First-principles data

Calculations on orthorhombic Y₃HfN₄ (Cmmm, #65) with PET-OMAD-S (machine-learned potential) yield a volume of 13.4 A^3/atom. Calculations on ZrGeO4 (P4/nbm) (-1% biaxial strain in the (001) plane) with rigid-ion Morse (force field) yield a volume of 10.2 A^3/atom. In experiments on unstrained ZrGeO4 (I41/a), the volume is 10.41 Å³/atom (diffraction).